Relaxed structures from a DFT study of K on Ta's site in Ta3N5 (Cmcm)

They can include metastable forms and reference structures, such as a clean host or a free molecule. Learned potentials proposed many of the starting structures, and made any amorphous part.

A periodic cell (KN50Ta29, charge -4), relaxed in r2SCAN with forces of up to 0.15 eV/Å left:
80
Lattice="0 -10.2616 0 0 0 10.2984 -9.6807 -5.1308 0" pbc="T T T"
N -9.655 -12.118 0.515
Ta -0.016 -1.414 0.544
Ta -7.752 -11.642 0.647
Ta -3.848 -11.621 0.599
Ta -5.802 -6.488 0.622
N -5.744 -12.255 0.671
N -3.897 -7.126 0.697
Ta -1.875 -6.542 0.67
N -1.943 -2.026 0.739
N -7.738 -7.081 0.769
N -0.277 -9.905 1.009
N -7.724 -9.761 1.222
N -3.856 -9.776 1.232
N -1.928 -4.663 1.227
N -5.825 -4.627 1.234
K -9.516 -13.491 2.58
Ta -5.756 -13.296 2.575
N -7.467 -12.327 2.577
Ta -7.763 -8.229 2.573
Ta -3.87 -8.187 2.576
N -5.803 -7.513 2.575
N -2.094 -7.319 2.575
Ta -1.919 -3.136 2.573
N -0.004 -2.506 2.576
N -3.846 -2.389 2.573
N -7.718 -9.76 3.93
N -3.854 -9.775 3.92
N -1.927 -4.663 3.925
N -5.826 -4.627 3.917
N -0.301 -9.906 4.147
N -7.738 -7.078 4.375
N -1.945 -2.03 4.41
N -5.742 -12.254 4.478
Ta -7.752 -11.642 4.507
N -3.898 -7.126 4.451
Ta -5.804 -6.487 4.532
Ta -1.877 -6.537 4.486
N -9.655 -12.119 4.638
Ta -3.848 -11.62 4.557
Ta -0.017 -1.416 4.607
Ta -7.724 -8.93 5.771
Ta -3.878 -8.882 5.761
Ta -0.027 -8.942 5.772
Ta -5.808 -3.752 5.767
Ta -1.943 -3.81 5.775
N -7.732 -13.449 5.918
N -9.668 -8.377 5.915
N -5.809 -8.288 5.909
N -3.854 -3.186 5.945
N -1.953 -8.317 5.952
N -7.643 -10.738 6.405
N -3.855 -10.747 6.384
N -5.795 -5.617 6.377
N -2.021 -5.626 6.39
N -9.543 -5.675 6.457
N -5.792 -12.97 7.725
N -9.679 -12.892 7.725
Ta -7.726 -12.289 7.726
N -7.711 -7.872 7.725
N -3.895 -7.851 7.726
Ta -9.635 -7.204 7.722
Ta -5.797 -7.154 7.726
Ta -1.923 -7.152 7.729
N -1.922 -2.702 7.724
Ta -3.837 -2.041 7.728
N -7.638 -10.74 9.046
N -9.564 -5.677 8.99
N -3.852 -10.748 9.064
N -5.795 -5.617 9.07
N -2.018 -5.625 9.059
N -7.735 -13.453 9.532
N -9.669 -8.378 9.532
N -5.811 -8.29 9.543
N -1.953 -8.318 9.504
N -3.855 -3.188 9.508
Ta -7.727 -8.928 9.675
Ta -3.881 -8.881 9.686
Ta -0.026 -8.944 9.675
Ta -5.81 -3.753 9.681
Ta -1.943 -3.81 9.674

A periodic cell (KN50Ta29, charge -2), relaxed in r2SCAN with forces of up to 0.31 eV/Å left:
80
Lattice="0 -10.2616 0 0 0 10.2984 -9.6807 -5.1308 0" pbc="T T T"
Ta -0.004 -1.423 0.457
N -9.668 -12.195 0.613
Ta -3.865 -11.62 0.599
Ta -5.794 -6.481 0.611
N -5.766 -12.24 0.702
Ta -7.783 -11.674 0.695
N -7.746 -7.079 0.743
N -3.889 -7.116 0.706
Ta -1.876 -6.552 0.7
N -1.934 -2.018 0.717
N -0.28 -9.933 0.999
N -7.754 -9.768 1.208
N -3.866 -9.776 1.232
N -1.903 -4.659 1.213
N -5.808 -4.632 1.237
Ta -7.697 -8.26 2.517
N -9.678 -7.64 2.547
N -5.796 -7.523 2.547
Ta -1.974 -3.144 2.512
N -3.862 -2.401 2.548
Ta -5.789 -13.312 2.568
N -7.566 -12.439 2.593
Ta -3.867 -8.198 2.567
N -2.066 -7.359 2.594
K -9.566 -13.878 2.868
N -7.679 -9.772 3.916
N -3.824 -9.76 3.919
N -1.967 -4.652 3.915
N -5.86 -4.62 3.924
N -7.7 -7.138 4.343
N -5.749 -12.231 4.44
N -3.908 -7.109 4.429
N -1.969 -2.023 4.353
Ta -7.702 -11.619 4.479
Ta -3.846 -11.61 4.537
Ta -9.674 -6.896 4.469
Ta -5.807 -6.481 4.533
Ta -1.939 -6.504 4.454
N -9.667 -12.118 4.676
N -0.015 -10.162 4.88
Ta -7.675 -8.939 5.795
Ta -3.873 -8.868 5.761
Ta -1.997 -3.809 5.789
Ta -5.808 -3.737 5.764
N -9.669 -8.387 5.852
N -5.793 -8.273 5.91
N -3.875 -3.157 5.926
N -7.688 -13.385 5.974
Ta 0 -8.513 5.958
N -1.982 -8.251 5.971
N -9.676 -5.591 6.242
N -7.596 -10.729 6.404
N -3.846 -10.732 6.368
N -5.803 -5.6 6.368
N -2.085 -5.6 6.395
Ta -9.654 -7.065 7.646
Ta -3.825 -12.257 7.723
N -7.726 -7.834 7.689
N -3.915 -7.833 7.743
Ta -5.821 -7.12 7.725
N -1.924 -2.682 7.69
N -5.762 -12.949 7.752
Ta -7.646 -12.239 7.799
N -0.001 -7.658 7.79
Ta -2.015 -7.096 7.78
N -9.549 -5.599 8.911
N -7.653 -10.731 9.08
N -3.864 -10.732 9.066
N -5.798 -5.598 9.069
N -2.022 -5.613 9.09
N -9.675 -8.313 9.428
N -5.827 -8.281 9.533
N -1.962 -8.307 9.517
N -3.845 -3.168 9.514
N -7.726 -13.434 9.553
Ta -7.737 -8.905 9.651
Ta -3.895 -8.875 9.692
Ta -0.035 -8.882 9.742
Ta -1.94 -3.778 9.652
Ta -5.793 -3.743 9.691

A periodic cell (KN50Ta29), relaxed in r2SCAN with forces of up to 0.11 eV/Å left:
80
Lattice="0 -10.2616 0 0 0 10.2984 -9.6807 -5.1308 0" pbc="T T T"
N -0.094 -10.096 0.5
Ta -3.881 -11.598 0.605
N -0.001 -7.045 0.578
Ta -5.791 -6.464 0.603
N -5.778 -12.228 0.718
Ta -7.736 -11.647 0.695
N -3.895 -7.11 0.694
Ta -1.935 -6.513 0.702
Ta 0 -1.66 0.722
N -7.698 -7.119 0.781
N -1.989 -2.013 0.784
N -7.723 -9.772 1.231
N -3.852 -9.758 1.227
N -5.833 -4.624 1.227
N -1.95 -4.646 1.237
Ta -5.834 -13.332 2.577
N -7.618 -12.47 2.572
K -0.022 -8.806 2.58
Ta -7.625 -8.261 2.57
Ta -3.867 -8.201 2.571
N -9.679 -7.582 2.575
N -5.775 -7.533 2.564
N -2.086 -7.321 2.575
Ta -2.067 -3.128 2.574
N -3.909 -2.416 2.582
N -7.732 -9.783 3.909
N -3.858 -9.755 3.918
N -5.842 -4.625 3.925
N -1.944 -4.634 3.922
N -5.789 -12.232 4.438
N -7.69 -7.156 4.361
N -3.908 -7.103 4.438
Ta -9.675 -6.79 4.432
N -1.98 -1.974 4.364
Ta -7.747 -11.648 4.454
Ta -3.886 -11.595 4.546
Ta -5.8 -6.466 4.548
Ta -1.944 -6.509 4.453
N -0.011 -7.046 4.57
N -9.553 -15.228 4.663
Ta -7.675 -8.917 5.75
Ta -3.877 -8.865 5.759
Ta -0.014 -8.589 5.821
Ta -2.008 -3.776 5.758
Ta -5.822 -3.734 5.768
N -5.805 -8.287 5.926
N -9.674 -8.25 5.889
N -1.989 -8.232 5.936
N -3.876 -3.154 5.917
N -7.707 -13.381 5.959
N -7.659 -10.713 6.372
N -3.852 -10.731 6.377
N -5.834 -5.6 6.376
N -2.043 -5.568 6.378
N -0.282 -0.219 7.164
N -5.765 -12.929 7.725
N -9.68 -12.736 7.725
Ta -3.856 -12.262 7.723
Ta -7.662 -12.197 7.728
N -7.735 -7.872 7.717
N -3.91 -7.803 7.723
Ta -9.667 -7.347 7.727
Ta -5.803 -7.132 7.724
Ta -2.002 -7.062 7.724
N -1.938 -2.727 7.731
N -9.4 -5.349 8.284
N -7.65 -10.703 9.067
N -3.842 -10.735 9.072
N -5.827 -5.599 9.067
N -2.03 -5.58 9.073
N -7.693 -13.364 9.517
N -5.805 -8.284 9.525
N -1.974 -8.261 9.48
N -3.876 -3.162 9.528
Ta -0.001 -8.591 9.633
N 0 -3.119 9.559
Ta -7.675 -8.909 9.689
Ta -3.87 -8.863 9.68
Ta -2.013 -3.783 9.692
Ta -5.814 -3.736 9.679

A periodic cell (KN50Ta29, charge -3, atomic moments summing to 0.8 μB), relaxed in r2SCAN with forces of up to 0.17 eV/Å left:
80
Lattice="0 -10.2616 0 0 0 10.2984 -9.6807 -5.1308 0" pbc="T T T"
N -9.661 -12.131 0.516
Ta -3.851 -11.621 0.603
Ta -5.797 -6.487 0.617
Ta -0.001 -1.479 0.555
N -5.751 -12.249 0.687
Ta -7.757 -11.648 0.656
N -3.899 -7.123 0.697
Ta -1.883 -6.534 0.671
N -1.942 -2.022 0.744
N -7.729 -7.103 0.759
N -0.189 -9.93 0.941
N -7.742 -9.765 1.227
N -3.849 -9.775 1.232
N -1.911 -4.656 1.23
N -5.825 -4.632 1.234
K -9.576 -13.541 2.574
Ta -5.772 -13.302 2.575
N -7.504 -12.364 2.576
Ta -7.736 -8.239 2.574
Ta -3.872 -8.191 2.576
N -9.678 -7.572 2.575
N -5.807 -7.525 2.575
N -2.104 -7.312 2.574
Ta -1.938 -3.13 2.574
N -3.846 -2.402 2.573
N -7.742 -9.765 3.928
N -3.846 -9.774 3.921
N -1.913 -4.655 3.924
N -5.827 -4.632 3.919
N -0.206 -9.93 4.207
N -7.731 -7.101 4.387
N -3.901 -7.125 4.45
N -1.942 -2.025 4.405
N -5.749 -12.25 4.462
Ta -7.761 -11.65 4.496
Ta -5.799 -6.487 4.536
Ta -1.883 -6.532 4.48
N -9.663 -12.133 4.633
Ta -3.852 -11.621 4.552
Ta -0.002 -1.474 4.595
Ta -7.705 -8.934 5.774
Ta -3.87 -8.883 5.761
Ta -0.015 -8.894 5.802
Ta -5.808 -3.753 5.763
Ta -1.96 -3.809 5.776
N -7.724 -13.438 5.925
N -9.669 -8.354 5.922
N -5.805 -8.295 5.916
N -1.952 -8.304 5.949
N -3.858 -3.179 5.934
N -7.634 -10.74 6.397
N -3.851 -10.748 6.381
N -5.8 -5.617 6.377
N -2.033 -5.62 6.386
N -9.603 -5.641 6.517
N -5.783 -12.969 7.725
N -9.676 -12.876 7.723
Ta -7.707 -12.275 7.726
Ta -3.841 -12.294 7.728
N -7.714 -7.876 7.726
N -3.893 -7.846 7.726
Ta -9.648 -7.233 7.724
Ta -5.797 -7.153 7.727
Ta -1.942 -7.138 7.728
N -1.933 -2.728 7.727
N -9.605 -5.638 8.936
N -7.633 -10.741 9.051
N -3.847 -10.749 9.067
N -5.801 -5.617 9.071
N -2.028 -5.619 9.06
N -7.725 -13.438 9.526
N -9.669 -8.355 9.531
N -5.806 -8.297 9.537
N -1.953 -8.304 9.503
N -3.859 -3.183 9.519
Ta -0.014 -8.889 9.647
Ta -7.708 -8.933 9.675
Ta -3.872 -8.883 9.686
Ta -5.809 -3.754 9.685
Ta -1.962 -3.808 9.673

A periodic cell (KN50Ta29, charge -1, atomic moments summing to 0.7 μB), relaxed in r2SCAN with forces of up to 0.94 eV/Å left:
80
Lattice="0 -10.2616 0 0 0 10.2984 -9.6807 -5.1308 0" pbc="T T T"
N -0.003 -7.033 0.547
Ta -3.884 -11.598 0.602
Ta -5.79 -6.467 0.601
N -9.663 -15.191 0.669
N -5.781 -12.234 0.706
Ta -7.762 -11.652 0.679
N -3.901 -7.109 0.692
Ta -9.675 -6.76 0.741
Ta -1.916 -6.517 0.682
N -7.698 -7.129 0.784
N -1.978 -1.985 0.787
N -7.722 -9.776 1.23
N -3.856 -9.756 1.229
N -5.841 -4.625 1.226
N -1.954 -4.64 1.226
Ta -5.836 -13.321 2.573
N -7.603 -12.443 2.574
K -0.024 -8.654 2.576
Ta -7.62 -8.278 2.572
Ta -3.862 -8.191 2.576
N -9.679 -7.611 2.575
N -5.773 -7.532 2.574
N -2.101 -7.291 2.574
Ta -2.07 -3.142 2.572
N -3.909 -2.416 2.572
N -7.721 -9.776 3.92
N -3.848 -9.757 3.921
N -5.838 -4.626 3.924
N -1.952 -4.638 3.922
N -5.781 -12.233 4.439
N -7.699 -7.13 4.36
Ta -9.676 -6.76 4.412
N -1.978 -1.988 4.362
N -9.658 -15.191 4.485
Ta -7.764 -11.654 4.47
Ta -3.886 -11.599 4.549
N -3.902 -7.11 4.453
Ta -5.794 -6.468 4.55
Ta -1.918 -6.511 4.47
N -0.006 -7.033 4.6
Ta -7.693 -8.913 5.76
Ta -3.873 -8.863 5.765
Ta -0.008 -8.708 5.81
Ta -1.994 -3.778 5.764
Ta -5.818 -3.736 5.767
N -7.71 -13.382 5.942
N -5.81 -8.286 5.929
N -9.678 -8.234 5.879
N -3.872 -3.157 5.924
N -1.97 -8.26 5.95
N -7.672 -10.71 6.381
N -3.862 -10.732 6.376
N -5.823 -5.6 6.38
N -2.023 -5.576 6.381
N -0.002 -0.228 7.046
N -5.774 -12.94 7.725
N -9.679 -12.766 7.724
Ta -3.859 -12.268 7.725
Ta -7.694 -12.214 7.725
N -7.743 -7.87 7.725
N -3.905 -7.81 7.725
Ta -9.672 -7.288 7.724
Ta -5.804 -7.142 7.724
Ta -1.973 -7.081 7.727
N -1.937 -2.727 7.721
N 0.001 -0.231 8.405
N -7.667 -10.71 9.066
N -3.856 -10.733 9.068
N -5.817 -5.601 9.066
N -2.02 -5.574 9.064
N -7.712 -13.388 9.505
N -5.811 -8.287 9.521
N -1.971 -8.261 9.498
N -3.872 -3.158 9.526
Ta -0.008 -8.711 9.64
N -9.68 -8.232 9.569
Ta -7.694 -8.91 9.682
Ta -3.875 -8.865 9.681
Ta -1.995 -3.778 9.683
Ta -5.819 -3.737 9.676

A periodic cell (KN50Ta29, charge -4), relaxed in r2SCAN with forces of up to 0.29 eV/Å left:
80
Lattice="0 -10.2616 0 0 0 10.2984 -9.6807 -5.1308 0" pbc="T T T"
Ta -7.742 -11.644 0.628
Ta -3.858 -11.633 0.635
Ta -9.673 -6.483 0.572
Ta -5.808 -6.501 0.636
Ta -1.922 -6.516 0.626
N -9.68 -12.202 0.732
N -5.799 -12.228 0.761
N -7.749 -7.079 0.756
N -3.879 -7.099 0.761
N -1.927 -1.95 0.755
N -9.679 -14.886 1.111
N -7.744 -9.798 1.24
N -3.915 -9.781 1.236
N -5.774 -4.652 1.236
N -1.954 -4.675 1.239
N -5.826 -7.562 2.545
N -0.003 -2.53 2.493
N -3.859 -2.428 2.535
N -7.723 -12.715 2.56
Ta -7.755 -8.286 2.574
Ta -0.009 -8.274 2.624
Ta -3.898 -8.241 2.566
N -1.956 -7.597 2.567
Ta -1.95 -3.158 2.564
Ta -5.804 -3.109 2.57
N -9.679 -15.004 3.673
N -7.675 -9.792 3.922
N -3.87 -9.763 3.929
N -1.994 -4.672 3.917
N -5.795 -4.634 3.928
N -5.753 -12.204 4.32
N -9.675 -12.104 4.275
N -7.755 -7.111 4.35
N -3.922 -7.066 4.325
N -1.942 -2.004 4.336
Ta -0.009 -1.338 4.377
Ta -3.843 -11.616 4.544
Ta -5.834 -6.486 4.55
Ta -7.746 -11.691 4.579
Ta -1.93 -6.567 4.578
Ta -7.763 -8.91 5.729
Ta -1.916 -3.791 5.717
Ta -3.9 -8.848 5.765
Ta -5.767 -3.715 5.764
N -7.54 -13.233 5.947
N -5.812 -8.233 5.911
N -3.855 -3.103 5.918
K -9.659 -14.124 6.017
N -9.679 -8.65 5.974
N -2.118 -8.117 5.951
N -0.1 -0.954 6.228
N -7.629 -10.709 6.397
N -3.851 -10.724 6.38
N -5.836 -5.59 6.38
N -2.042 -5.586 6.395
Ta -3.838 -12.266 7.735
Ta -7.709 -12.233 7.718
Ta -5.823 -7.135 7.738
Ta -1.939 -7.112 7.715
Ta -0.002 -2.067 7.687
N -5.733 -12.971 7.799
N -7.735 -7.861 7.753
N -3.938 -7.835 7.799
N -1.947 -2.753 7.765
N -9.671 -12.62 7.951
N -9.662 -5.607 8.99
N -7.634 -10.726 9.099
N -3.859 -10.731 9.075
N -5.807 -5.602 9.077
N -2.028 -5.603 9.099
N -7.714 -13.43 9.55
N -1.959 -8.313 9.54
Ta -0.002 -8.86 9.616
N -5.825 -8.271 9.582
N -0.001 -3.219 9.619
N -3.856 -3.137 9.591
Ta -7.753 -8.888 9.683
Ta -3.894 -8.878 9.669
Ta -1.942 -3.763 9.676
Ta -5.796 -3.748 9.671

A periodic cell (KN50Ta29, charge -2), relaxed in r2SCAN with forces of up to 0.40 eV/Å left:
80
Lattice="0 -10.2616 0 0 0 10.2984 -9.6807 -5.1308 0" pbc="T T T"
Ta -7.722 -11.65 0.637
Ta -3.863 -11.615 0.641
Ta -9.669 -6.49 0.625
Ta -5.795 -6.486 0.646
Ta -1.934 -6.518 0.634
N -9.676 -12.222 0.737
N -5.799 -12.23 0.761
N -7.737 -7.074 0.767
N -3.869 -7.098 0.764
N -1.934 -1.945 0.766
N -9.677 -14.901 1.13
N -3.882 -9.768 1.242
N -5.793 -4.638 1.24
N -7.698 -9.812 1.256
N -1.976 -4.682 1.253
N -9.679 -7.666 2.456
N -5.793 -7.565 2.544
N -3.883 -2.428 2.541
N -7.725 -12.69 2.572
Ta -7.685 -8.288 2.562
Ta -3.874 -8.231 2.589
Ta -0.006 -8.222 2.64
N -1.946 -7.568 2.579
Ta -2.006 -3.157 2.564
Ta -5.818 -3.1 2.594
N -9.667 -14.928 3.752
N -7.653 -9.774 3.948
N -3.879 -9.748 3.939
N -5.791 -4.616 3.937
N -2.016 -4.644 3.945
Ta -9.674 -6.458 4.133
N -9.674 -12.085 4.26
N -7.729 -7.075 4.288
N -1.946 -1.954 4.289
N -5.77 -12.201 4.37
N -3.899 -7.06 4.364
Ta -3.85 -11.587 4.541
Ta -5.816 -6.453 4.547
Ta -7.774 -11.682 4.604
Ta -1.896 -6.553 4.6
Ta -7.697 -8.873 5.723
Ta -1.968 -3.741 5.721
Ta -3.861 -8.826 5.792
Ta -5.806 -3.695 5.796
N -9.67 -8.16 5.922
N -5.827 -8.249 5.917
N -2.047 -8.13 5.949
N -3.837 -3.122 5.922
N -7.621 -13.262 5.951
N -0.003 -1.54 6.091
K -9.676 -14.563 6.298
N -7.833 -10.669 6.406
N -3.809 -10.716 6.381
N -5.855 -5.585 6.383
N -1.829 -5.536 6.405
Ta -7.747 -12.24 7.709
Ta -1.907 -7.107 7.704
N -5.741 -12.95 7.77
Ta -3.836 -12.256 7.754
N -7.72 -7.891 7.809
N -3.926 -7.819 7.774
Ta -5.818 -7.125 7.761
N -1.944 -2.761 7.806
N -9.673 -12.671 7.938
Ta -9.668 -7.264 7.958
N -9.668 -5.591 8.948
N -7.63 -10.735 9.103
N -3.857 -10.729 9.083
N -5.806 -5.599 9.086
N -2.03 -5.606 9.104
N -7.719 -13.425 9.538
N -1.951 -8.301 9.533
N -5.796 -8.27 9.597
N -3.874 -3.138 9.595
Ta -7.688 -8.914 9.703
Ta -3.874 -8.874 9.686
Ta -0.003 -8.814 9.673
N -9.674 -8.377 9.668
Ta -1.989 -3.783 9.701
Ta -5.806 -3.74 9.685

A periodic cell (KN50Ta29), relaxed in r2SCAN with forces of up to 0.31 eV/Å left:
80
Lattice="0 -10.2616 0 0 0 10.2984 -9.6807 -5.1308 0" pbc="T T T"
Ta -7.687 -11.641 0.604
Ta -3.861 -11.61 0.644
Ta -5.825 -6.478 0.645
Ta -1.996 -6.504 0.609
Ta -0.002 -1.476 0.639
N -0.009 -7.078 0.721
N -5.79 -12.222 0.758
N -7.754 -7.09 0.818
N -3.902 -7.092 0.76
N -1.94 -1.962 0.816
N -7.681 -9.812 1.234
N -3.881 -9.765 1.248
N -2.022 -4.681 1.233
N -5.819 -4.634 1.245
N -0.008 -9.827 1.355
Ta -0.019 -8.035 2.542
N -0.009 -2.68 2.517
N -7.729 -12.635 2.564
Ta -7.643 -8.343 2.582
Ta -3.886 -8.226 2.591
N -5.789 -7.58 2.564
N -1.968 -7.505 2.568
Ta -2.069 -3.207 2.584
Ta -5.832 -3.094 2.599
N -3.911 -2.439 2.561
N -0.002 -10.04 2.828
N -3.882 -9.744 3.944
N -5.815 -4.613 3.941
N -7.662 -9.786 3.971
N -2.025 -4.654 3.968
Ta -0.003 -1.379 4.002
N -0.007 -7.071 4.303
N -7.749 -7.042 4.269
N -1.948 -1.921 4.273
N -5.787 -12.202 4.384
N -3.906 -7.062 4.378
Ta -3.861 -11.584 4.542
Ta -5.827 -6.45 4.548
Ta -7.773 -11.694 4.617
Ta -1.924 -6.558 4.617
Ta -1.962 -3.745 5.748
Ta -7.728 -8.88 5.75
Ta -3.898 -8.834 5.794
Ta -5.794 -3.701 5.798
N -5.857 -8.252 5.925
N -3.833 -3.124 5.928
N 0 -2.966 5.851
N -7.62 -13.276 5.955
K -0.009 -9.369 5.984
N -2.075 -8.141 5.957
N -0.012 -1.494 6.031
N -7.885 -10.687 6.417
N -3.833 -10.716 6.385
N -5.851 -5.586 6.386
N -1.809 -5.552 6.418
Ta -7.74 -12.271 7.701
Ta -1.943 -7.137 7.702
N -5.755 -12.934 7.78
Ta -3.842 -12.248 7.751
N -7.76 -7.875 7.795
N -3.934 -7.806 7.785
Ta -5.838 -7.119 7.756
N -1.929 -2.744 7.793
Ta 0 -2.042 7.927
N -0.005 -7.712 7.953
N -7.683 -10.734 9.078
N -3.855 -10.731 9.093
N -5.832 -5.601 9.093
N -2.004 -5.604 9.081
N 0 -0.453 9.062
N -7.723 -13.422 9.567
Ta -0.015 -8.771 9.649
N -5.825 -8.271 9.587
N -1.971 -8.3 9.563
N -3.871 -3.14 9.587
Ta -7.703 -8.913 9.687
Ta -3.898 -8.876 9.689
Ta -2.001 -3.781 9.686
Ta -5.806 -3.745 9.688
N -0.006 -3.174 9.665

A periodic cell (KN50Ta29, charge +2), relaxed in r2SCAN with forces of up to 0.66 eV/Å left:
80
Lattice="0 -10.2616 0 0 0 10.2984 -9.6807 -5.1308 0" pbc="T T T"
Ta -7.764 -11.62 0.595
Ta -3.892 -11.635 0.614
Ta -9.641 -6.469 0.612
Ta -5.785 -6.461 0.627
N -5.832 -12.233 0.736
N -7.718 -7.093 0.735
N -0.002 -7.109 0.729
Ta -1.943 -6.54 0.685
N -1.92 -1.975 0.726
N -3.881 -7.103 0.775
N -9.675 -14.912 1.124
N -7.696 -9.772 1.235
N -3.882 -9.78 1.226
N -5.842 -4.633 1.213
N -2.039 -4.66 1.256
Ta -5.843 -13.347 2.55
N -1.952 -7.559 2.549
N -9.663 -7.544 2.507
Ta -2.011 -3.086 2.523
N -3.884 -2.411 2.533
N -7.758 -12.68 2.575
Ta -7.668 -8.274 2.573
Ta -3.864 -8.269 2.609
N -5.781 -7.56 2.601
Ta -9.662 -13.398 2.653
N -9.59 -14.989 3.767
N -3.815 -9.768 3.934
N -5.697 -4.619 3.89
N -1.856 -4.565 3.892
N -7.748 -9.727 3.952
Ta -9.678 -6.533 4.204
N -5.8 -12.2 4.329
N -0.054 -7.053 4.309
N -7.725 -7 4.396
Ta -1.889 -6.369 4.399
N -1.958 -1.985 4.355
Ta -3.894 -11.608 4.52
N -3.803 -7.152 4.493
Ta -5.768 -6.424 4.515
Ta -7.823 -11.68 4.575
Ta -7.857 -8.833 5.734
Ta -5.754 -3.657 5.729
N -0.996 -10.032 5.797
Ta -4.101 -8.858 5.804
Ta -1.917 -3.685 5.774
N -7.605 -13.228 5.889
N -5.9 -8.352 5.917
N -3.823 -3.124 5.894
N -0.03 -2.86 5.953
N -1.65 -9.16 6.06
N -1.897 -5.658 6.281
N -5.82 -5.587 6.343
N -3.994 -10.745 6.37
N -7.983 -10.649 6.385
K -8.34 -5.096 6.798
Ta -7.807 -12.218 7.632
N -3.774 -7.809 7.56
N -5.782 -12.962 7.739
Ta -3.907 -12.257 7.729
N -7.716 -7.746 7.768
N -0.038 -7.677 7.799
Ta -5.759 -7.116 7.755
Ta -1.868 -6.958 7.821
N -1.984 -2.771 7.762
Ta -0.051 -2.233 7.991
N -0.067 -0.518 8.948
N -7.635 -10.725 9.078
N -3.814 -10.741 9.075
N -5.799 -5.601 9.059
N -1.921 -5.58 9.114
N -7.769 -13.425 9.474
N -5.734 -8.279 9.493
Ta -0.031 -8.829 9.642
N -9.664 -8.418 9.588
N -1.962 -8.253 9.561
N -3.903 -3.153 9.579
Ta -7.629 -8.906 9.683
Ta -3.833 -8.905 9.716
Ta -5.855 -3.725 9.655
Ta -2.042 -3.744 9.762

A periodic cell (KN50Ta29, charge +4), relaxed in r2SCAN with forces of up to 0.74 eV/Å left:
80
Lattice="0 -10.2616 0 0 0 10.2984 -9.6807 -5.1308 0" pbc="T T T"
Ta -7.772 -11.64 0.608
Ta -3.926 -11.619 0.605
Ta -9.655 -6.461 0.609
Ta -5.758 -6.479 0.608
N -7.719 -7.069 0.713
N 0 -7.08 0.718
Ta -1.917 -6.519 0.662
N -1.959 -1.951 0.749
N -5.84 -12.253 0.78
N -3.852 -7.118 0.752
N -9.679 -14.886 1.121
N -7.709 -9.762 1.19
N -3.86 -9.777 1.212
N -5.886 -4.656 1.237
N -2.072 -4.64 1.24
Ta -7.668 -8.234 2.509
N -1.939 -7.577 2.535
Ta -2.079 -3.084 2.513
N -0.018 -2.432 2.457
N -7.807 -12.696 2.581
Ta -3.838 -8.304 2.592
N -5.754 -7.568 2.576
Ta -5.897 -3.167 2.551
N -3.982 -2.407 2.628
Ta -0.034 -8.39 2.687
N -0.013 -9.868 3.914
N -3.836 -9.81 3.935
N -7.775 -9.65 3.895
N -5.607 -4.679 3.927
N -1.843 -4.542 3.893
Ta -0.026 -1.453 4.16
N -7.728 -6.995 4.323
Ta -8.03 -11.521 4.406
N -0.129 -7.101 4.377
Ta -1.936 -6.362 4.377
N -1.996 -1.945 4.375
Ta -3.914 -11.626 4.543
N -3.792 -7.21 4.494
Ta -5.77 -6.516 4.466
N -5.981 -12.317 4.551
N -7.058 -12.899 5.485
Ta -7.855 -8.786 5.737
Ta -4.108 -8.886 5.815
Ta -5.514 -3.865 5.802
Ta -1.841 -3.7 5.785
N -5.899 -8.358 5.9
N -3.736 -3.175 5.93
N -0.015 -2.776 5.91
N -8.118 -10.604 6.31
N -1.884 -5.663 6.259
K -8.422 -4.66 6.346
N -4.123 -10.791 6.375
N -1.827 -9.589 6.405
N -5.843 -5.686 6.356
N -1.168 -10.459 6.613
Ta -7.717 -12.059 7.644
N -3.754 -7.815 7.553
N -5.798 -13.041 7.724
N -9.608 -12.759 7.717
N -7.721 -7.757 7.745
Ta -3.908 -12.269 7.773
Ta -5.753 -7.133 7.759
Ta -1.795 -6.94 7.815
N -1.965 -2.716 7.762
Ta -0.011 -2.108 7.944
N -9.619 -5.571 8.943
N -7.615 -10.699 9.033
N -3.837 -10.738 9.077
N -5.757 -5.608 9.066
N -1.849 -5.551 9.096
N -7.733 -13.352 9.495
N -5.735 -8.289 9.507
N -1.914 -8.246 9.502
Ta -9.642 -13.918 9.639
N -9.67 -8.311 9.562
N -3.905 -3.151 9.576
Ta -7.649 -8.863 9.672
Ta -3.805 -8.876 9.698
Ta -5.851 -3.732 9.657
Ta -2.011 -3.711 9.738
